First-principles data

Calculations on AlAs2B (#160) with r2SCAN meta-GGA yield a volume per atom of 18.3 Å³ per atom. Calculations on rock-salt PbTe (Fm-3m) with PET-OMat-S (machine-learned potential) yield a volume per atom of 35.5 Å³ per atom. As measured, it has a volume of 33.36 Å³/atom (120 K, diffraction). With r2SCAN meta-GGA, we obtain for tellurium (Te) (#221) (pressurized to 2 GPa) a volume per atom of 31.4 Å³ per atom. In experiments on Te (P3121) at ambient pressure, the volume is 33.99 Å³/atom (diffraction). Calculations on In2PTe (#166) with DFT (PBE) yield a volume per atom of 25.5 Å³ per atom. Calculations on ordered Hf0.5Zr0.25Ti0.25S2 (#111) (pressurized to 5 GPa) with MACE-MPA-0 (machine-learned potential) yield a volume per atom of 19.3 Å³ per atom. Calculations on NbOS5TaTl2 (#47) (pressurized to 2 GPa) with DFT (PBEsol) yield a volume per atom of 20.4 Å³ per atom. With rev-vdW-DF2, we obtain for 1T-platinum diselenide a volume per atom of 20.6 Å³ per atom. Experimentally, it has a volume of 20.18 Å³/atom (diffraction). Calculations on ordered Ge1.5Si1.5N4 (#44) (+2% (001) biaxial strain) with PET-OMat-S+D3(BJ) (machine-learned potential) yield a volume per atom of 9.3 Å³ per atom. With DFT (PBEsol), we obtain for Rb2InCuCl6 (Fm-3m) (-1.2% biaxial strain in the (001) plane) a volume per atom of 24.9 Å³ per atom. With RPBE, we obtain for zinc-blende gallium nitride a volume per atom of 12.0 Å³ per atom. Measurements on GaN (P63mc) find a volume of 11.52 Å³/atom (diffraction). Calculations on AgSeTeZr (#160) (pressurized to 8 GPa) with PET-OMAD-S (machine-learned potential) yield a volume per atom of 20.7 Å³ per atom. With MACE-MPA-0 (machine-learned potential), we obtain for D03 Fe3Ge a volume per atom of 12.0 Å³ per atom. Experimentally, Fe3Ge (P63/mmc) has a volume of 12.21 Å³/atom (diffraction). With PBE+U, we obtain for K3NiO4Pd (#63) a volume per atom of 17.8 Å³ per atom. With DFT (PBEsol), we obtain for C6NbTa4Ti (#156) (uniaxially strained by +0.8% along [0001]) a volume per atom of 10.9 Å³ per atom. Calculations on AlCoF6Li (#163) with PBE+U yield a volume per atom of 10.5 Å³ per atom. With SevenNet-l3i5 (machine-learned potential), we obtain for BCSi4Ti12 (#189) (+1.6% (0001) biaxial strain) a volume per atom of 14.7 Å³ per atom.